DFT results

Compound, Symmetry, Case, Theory, Cell volume per atom [Å³/atom], observed
B1 SrSe, -, -, PET-OMAD-S (machine-learned potential), 30, volume = 30.23 Å³/atom (diffraction)
NdAlGe, I41md, +1.2% biaxial strain in the (001) plane, LDA, 21, -
Co9Ta2Ti, P4/mmm, at 5 GPa, EAM (force field), 12, -
Al3Mn, Pm-3m, -, LDA, 13, -
PbSn6Si3, Cm, -, PBEsol, 30, -
monoclinic TaLaO4, P2_1/c, +1.5% uniaxial strain parallel to [100], PET-OMat-S (machine-learned potential), 14, unstrained TaLaO4 (P21/c): volume = 13.63 Å³/atom (diffraction)
NbTaC2, P-6, -, MACE-MPA-0 (machine-learned potential), 13, -
Sc2S3, C2/m, -1% uniaxial strain parallel to [010], SevenNet-0+D3(BJ) (machine-learned potential), 20, -
MoZrS4, P-6m2, -1.5% uniaxial strain parallel to [11-20], PBE+D3(BJ), 19, -
NiPt2IrSi4, Pm, +1.5% (100) biaxial strain, LDA, 14, -
Ni2Co4Ru, Cm, -1.6% (010) biaxial strain, PET-OMat-S (machine-learned potential), 11, -
NiCoCaAs2, I-4m2, -, PBEsol, 16, -
Bi4TeSe3, R-3m, +1% biaxial strain in the (0001) plane, PBEsol, 28, -
CoSr2LiN2, P4_2/mnm, ferromagnetic order, PBE, 18, -
W2TaN3, P-6m2, +2% uniaxial strain parallel to [0001], PBEsol, 10, -
MnFeNi2, P4/mmm, -1% biaxial strain in the (001) plane, MEAM (force field), 11, -